Computed values

compound & space group & system & theory & remark & result & experimental value \\
\hline
Ba2LiAgP2 & C2/m & - & AM05 & doubtful: it includes the strain energy of another functional's geometry & enthalpy of mixing ΔH_mix from the P63/mmc end members BaAgP and BaLiP -0.328 meV atom⁻¹ & - \\
In4Sb3Se & Pmm2 & - & HSE06 & - & calculated bandgap energy 0.00 eV & - \\
InPt2Sc & Cmcm & - & HSE06 & - & average volume per atom 17.4 Å³/atom & - \\
Ta2W2C3 & C2/m & - & PET-OMat-S (machine-learned potential) & - & G_H 149.9 GPa; modulus of elasticity (Hill average) 381.9 GPa; Poisson's ratio ν_H in the Hill approximation 0.274; aggregate compressional wave velocity V_P 5.630 km s⁻¹; S-wave velocity of the polycrystalline material 3.142 km s⁻¹; Debye temperature Θ_D from the average sound velocity 455.4 K & - \\
CdS & P3221 & - & optB86b-vdW & doubtful & average volume per atom 20.3 Å³/atom & CdS (F-43m): volume 24.81 Å³/atom (diffraction) \\
Li3NaRb2H6 & C2 & - & r²SCAN+D3(BJ) & - & average volume per atom 14.0 Å³/atom & - \\
EuGe2 & I4/mmm & - & PBEsol & - & average volume per atom 24.0 Å³/atom & - \\
LiO & P-62m & +2% uniaxial strain along [1-100] & r²SCAN & - & average volume per atom 8.1 Å³/atom & unstrained LiO (P63/mmc): volume 8.37 Å³/atom (diffraction) \\